First-principles data

At the GGA-PBEsol level, NiMoZrHf (#99) shows an elastic-constant Debye temperature TD of 297.1 K.
At the GGA-PBEsol level, KN₃ (#166) shows an elastic-constant Debye temperature TD of 200.2 K.
At the GGA-PBEsol level, Cd₂BaSb (#99) shows an elastic-constant Debye temperature TD of 107.4 K.
According to GGA-PBEsol, VRu₂WC₄ (#25) has an elastic-constant Debye temperature TD of 719.2 K.
At the GGA-PBEsol level, InTlCl₂F₄ (#12) shows an elastic-constant Debye temperature TD of 219.7 K.
According to GGA-PBEsol, In4AlPAs4 (Imm2) has an elastic-constant Debye temperature TD of 267.0 K.
At the GGA-PBEsol level, IrLiTe₂ (#166) shows an elastic-constant Debye temperature TD of 191.8 K.
At the GGA-PBEsol level, Zn₂Li₂Ca₃P₄ (#164) shows an elastic-constant Debye temperature TD of 471.9 K.
At the GGA-PBEsol level, Cd₂KCsP₂ (#164) shows an elastic-constant Debye temperature TD of 234.6 K.
At the GGA-PBEsol level, ZnPtAgTa (#119) shows an elastic-constant Debye temperature TD of 225.0 K.
According to GGA-PBEsol, Rb₂Mg₂PBi (#99) has an elastic-constant Debye temperature TD of 203.2 K.
At the GGA-PBEsol level, In₄P₃Sb (#38) shows an elastic-constant Debye temperature TD of 256.2 K.
At the GGA-PBEsol level, Pt2CuB (P-3m1) shows an elastic-constant Debye temperature TD of 237.5 K.
At the DFT-LDA level, LaGaAl (P-6m2) shows an elastic-constant Debye temperature TD of 362.3 K.
According to GGA-PBEsol, Sn₃Mo₂Si (#42) has an elastic-constant Debye temperature TD of 397.6 K.
At the GGA-PBEsol level, LuNbS4 (C2/c) shows an elastic-constant Debye temperature TD of 316.0 K.
At the GGA-PBEsol level, In5AlNP5 (Cm) shows an elastic-constant Debye temperature TD of 317.4 K.
According to GGA-PBEsol, ZnMgSe₂ (#156) has an elastic-constant Debye temperature TD of 245.9 K.
According to GGA-PBEsol, InYN₂ (#141) has an elastic-constant Debye temperature TD of 514.5 K.
According to HSE, YIr2Sn (I4/mmm) has an elastic-constant Debye temperature TD of 316.2 K.
At the PET-OMAD-S (machine-learned potential) level, Cu₂MgSiS₂Te₂ (#5) shows an elastic-constant Debye temperature TD of 270.2 K.
At the GGA-PBEsol level, CuGe₂P₃ (#44) shows an elastic-constant Debye temperature TD of 425.0 K. Measurements on CuGe2P3 (alloy, F-43m) find a Debye temperature of 429 K (from elastic constants, quoted from the elastic-constant study of Tu Hailing et al.).
According to GGA-PBEsol, HfCu₂Ba₂Se₅ (#12) has an elastic-constant Debye temperature TD of 230.7 K.
At the GGA-PBEsol level, WTaHf₂C₄ (#65) shows an elastic-constant Debye temperature TD of 574.8 K.